When PbBi6Se10 in R-3m is calculated with PET-OMat-S+D3(BJ) (machine-learned potential), the modulus of rigidity (Hill average) is 20.02 GPa, the Hill-averaged Young's modulus is 51.39 GPa, the elastic stiffness constant C11 is 77.06 GPa, the elastic stiffness constant C12 is 24.44 GPa, the elastic stiffness constant C13 is 27.50 GPa and the elastic stiffness constant C33 is 49.51 GPa. When CoNi2Ge6 in I4/mmm is calculated with SevenNet-0 (machine-learned potential), the modulus of rigidity (Hill average) is 18.11 GPa, the Hill-averaged Young's modulus is 51.35 GPa, the elastic stiffness constant C11 is 128.7 GPa, the elastic stiffness constant C12 is 91.40 GPa, the elastic stiffness constant C13 is 92.83 GPa and the elastic stiffness constant C33 is 127.0 GPa. When Na2TaNbO6 in Fm-3m is calculated with SevenNet-l3i5 (machine-learned potential), the modulus of rigidity (Hill average) is 98.21 GPa, the Hill-averaged Young's modulus is 250.6 GPa, the elastic stiffness constant C11 is 414.2 GPa, the elastic stiffness constant C12 is 72.20 GPa and the elastic stiffness constant C44 is 66.56 GPa. When H4MgO2Cl2 in C2/m is calculated with DFT-PBEsol, the modulus of rigidity (Hill average) is 10.21 GPa, the Hill-averaged Young's modulus is 26.59 GPa, the isotropic Poisson ratio (VRH) is 0.302, the isotropic aggregate V_P is 4.296 km s⁻¹ and the transverse elastic wave velocity in the polycrystal is 2.286 km s⁻¹. When GaBNSb in P-6m2 (on the lattice of AlBNSb) is calculated with PBE+D3(BJ), the modulus of rigidity (Hill average) is 38.69 GPa, the Hill-averaged Young's modulus is 100.5 GPa, the elastic stiffness constant C11 is 333.2 GPa, the elastic stiffness constant C12 is 162.0 GPa, the elastic stiffness constant C13 is 20.27 GPa and the elastic stiffness constant C33 is 45.20 GPa. We ran DFT (LDA) on NaCuTaNbO6 in R3 and found that its modulus of rigidity (Hill average) is 59.86 GPa, its Hill-averaged Young's modulus is 163.2 GPa, its elastic stiffness constant C11 is 313.7 GPa, its elastic stiffness constant C12 is 169.1 GPa and its elastic stiffness constant C13 is 144.1 GPa. When Ga2InP2Sb in P3m1 is calculated with PET-OMAD-S (machine-learned potential), the modulus of rigidity (Hill average) is 29.31 GPa, the Hill-averaged Young's modulus is 75.98 GPa, the elastic stiffness constant C11 is 105.3 GPa, the elastic stiffness constant C12 is 41.30 GPa, the elastic stiffness constant C13 is 35.86 GPa and the elastic stiffness constant C33 is 122.8 GPa. We ran SevenNet-0 (machine-learned potential) on FeMnF4 in Cmmm and found that its modulus of rigidity (Hill average) is 21.67 GPa and its Hill-averaged Young's modulus is 59.63 GPa. Measurements on ZrN (Fm-3m) find a shear modulus of 157 GPa (cubic rocksalt), a Young's modulus of 510 GPa (fcc), a C11 of 471 GPa (rock salt), a C12 of 88 GPa (295 K, neutron scattering), a C44 of 138 GPa (295 K, neutron scattering) and a Poisson's ratio of 0.25. When rock-salt ZrN in Fm-3m is calculated with PET-OMat-S (machine-learned potential), the modulus of rigidity (Hill average) is 129.2 GPa, the Hill-averaged Young's modulus is 328.4 GPa, the elastic stiffness constant C11 is 485.1 GPa, the elastic stiffness constant C12 is 115.3 GPa, the elastic stiffness constant C44 is 101.3 GPa and the isotropic Poisson ratio (VRH) is 0.271. We ran PET-OMAD-S (machine-learned potential) on Sc2Ga2AlN5 in I-4m2 and found that its modulus of rigidity (Hill average) is 65.54 GPa, its Hill-averaged Young's modulus is 173.6 GPa, its elastic stiffness constant C11 is 293.6 GPa, its elastic stiffness constant C12 is 69.05 GPa, its elastic stiffness constant C13 is 132.1 GPa and its elastic stiffness constant C33 is 231.5 GPa. We ran MACE-MPA-0 (machine-learned potential) on wurtzite magnesium telluride and found that its modulus of rigidity (Hill average) is 12.13 GPa, its Hill-averaged Young's modulus is 32.57 GPa, its elastic stiffness constant C11 is 50.29 GPa, its elastic stiffness constant C12 is 27.97 GPa, its elastic stiffness constant C13 is 22.55 GPa and its elastic stiffness constant C33 is 63.87 GPa. When SrHfO3 (Pnma) is measured, the Young's modulus is 219.8 GPa (polycrystal). When SrHfO3 (orthorhombic perovskite, Pnma) is measured, the shear modulus is 87.9 GPa (ceramic, 298 K, 91% dense, ultrasonic pulse-echo). When cubic perovskite strontium hafnate is calculated with PET-MAD-S 1.6 (machine-learned potential), the modulus of rigidity (Hill average) is 106.2 GPa, the Hill-averaged Young's modulus is 262.8 GPa, the elastic stiffness constant C11 is 362.7 GPa, the elastic stiffness constant C12 is 69.18 GPa, the elastic stiffness constant C44 is 85.31 GPa and the isotropic Poisson ratio (VRH) is 0.238.